Computed values

Q: What does r2SCAN give for rhombohedral Bi<sub>2</sub>SnS<sub>4</sub> in R-3m, rhombohedral?
A: The volume is 26.6 Å³/atom.

Q: What does r2SCAN give for tetragonal Ti<sub>5</sub>In<sub>2</sub>Al in I4/mmm, tetragonal?
A: The volume is 18.0 Å³/atom.

Task: estimate the r2SCAN result for orthorhombic Sr<sub>3</sub>Bi<sub>2</sub>O in Cmcm, orthorhombic.
Answer: volume 31.1 Å³/atom

Task: estimate the r2SCAN result for tetragonal Zr<sub>8</sub>Ge<sub>7</sub>MoO<sub>32</sub> in I-4, tetragonal.
Answer: volume 10.6 Å³/atom

Task: estimate the r2SCANh result for trigonal BaNiTeO<sub>6</sub> in P312, trigonal.
Answer: volume 14.2 Å³/atom

Q: What does r2SCAN give for orthorhombic CaRuO<sub>4</sub> in Cmcm, orthorhombic?
A: The volume is 12.8 Å³/atom.

Q: What does r2SCAN give for tetragonal HfPt<sub>4</sub> in P4/mmm, tetragonal?
A: The volume is 15.9 Å³/atom.

Q: What does r2SCAN give for tetragonal Sc<sub>5</sub>GeTe<sub>4</sub> in I4/m, tetragonal?
A: The volume is 24.7 Å³/atom.

Q: What does r2SCAN give for hexagonal Sc<sub>2</sub>HfTaN<sub>4</sub> in P-6m2, hexagonal?
A: The volume is 11.1 Å³/atom.

Task: estimate the r2SCAN result for orthorhombic Sr<sub>3</sub>Rh<sub>2</sub>Sn<sub>7</sub> in Cmmm, orthorhombic.
Answer: volume 26.6 Å³/atom

Q: What does r2SCAN+rVV10 give for trigonal Tl<sub>6</sub>SeS<sub>2</sub> in P31m, trigonal?
A: The volume is 29.5 Å³/atom.

Q: What does r2SCAN give for Zn16Hf15MoO48 in P1?
A: The volume is 11.7 Å³/atom.

Q: What does r2SCAN+rVV10 give for Cu2GeTe3 in Imm2?
A: The volume is 26.4 Å³/atom.

Q: What does r2SCAN+rVV10 give for orthorhombic In(SH)S in Pmn2<sub>1</sub>, orthorhombic?
A: The volume is 18.1 Å³/atom.

Q: What does r2SCAN+rVV10 give for orthorhombic NaCuAu in Imma, orthorhombic?
A: The volume is 17.1 Å³/atom.

Task: estimate the r2SCAN result for hexagonal Ti<sub>2</sub>CSe in P6<sub>3</sub>/mmc, hexagonal.
Answer: volume 13.4 Å³/atom

Q: What does r2SCAN give for ScInTe2 in R-3m?
A: The volume is 30.8 Å³/atom.

Q: What does r2SCAN give for hexagonal Fe<sub>2</sub>Ge in P-62m, hexagonal?
A: The volume is 12.5 Å³/atom.

Task: estimate the PBEsol result for tetragonal Ba<sub>7</sub>Cu<sub>16</sub>AlO<sub>16</sub> in I-42m, tetragonal.
Answer: volume 15.2 Å³/atom

Task: estimate the r2SCAN+rVV10 result for tetragonal CuGaGeTe<sub>4</sub> in I-4, tetragonal.
Answer: volume 28.9 Å³/atom

Task: estimate the r2SCAN result for orthorhombic CaAl<sub>2</sub>Se<sub>4</sub> in Cccm, orthorhombic.
Answer: volume 25.4 Å³/atom

Q: What does r2SCAN give for YPtSi in Pnma?
A: The volume is 18.6 Å³/atom.

Task: estimate the r2SCAN+rVV10 result for cubic ordered In<sub>0.75</sub>Al<sub>0.25</sub>P in P-43m, cubic.
Answer: volume 24.1 Å³/atom

In the lab, NaSn2 (C2/m) shows a volume of 28.91 Å³/atom (150 K, diffraction).
Q: What does r2SCAN give for NaSn2 in C2/m?
A: The volume is 29.6 Å³/atom.

Task: estimate the r2SCAN+rVV10 result for orthorhombic SrAg<sub>2</sub>GeTe<sub>4</sub> in I222, orthorhombic.
Answer: volume 30.4 Å³/atom

Q: What does r2SCAN give for triclinic Ni<sub>14</sub>Pd<sub>2</sub>Si<sub>16</sub>B in P1, triclinic (without spin polarization)?
A: The volume is 12.2 Å³/atom.

Q: What does r2SCAN give for triclinic Ca<sub>7</sub>FeNb<sub>8</sub>F<sub>48</sub> in P-1, triclinic?
A: The volume is 17.3 Å³/atom.

Q: What does r2SCAN+U+rVV10 give for triclinic Ag<sub>3</sub>V<sub>4</sub>O<sub>12</sub> in P1, triclinic?
A: The volume is 12.5 Å³/atom.

Task: estimate the r2SCAN result for AcS in Fm-3m.
Answer: volume 28.4 Å³/atom

Task: estimate the r2SCAN result for orthorhombic Co<sub>4</sub>Ir<sub>5</sub> in Immm, orthorhombic.
Answer: volume 12.9 Å³/atom

Task: estimate the r2SCAN result for FePt4 in I4/m.
Answer: volume 14.8 Å³/atom

Q: What does r2SCAN give for monoclinic K<sub>4</sub>V<sub>2</sub>O<sub>7</sub> in C2/m, monoclinic?
A: The volume is 17.4 Å³/atom.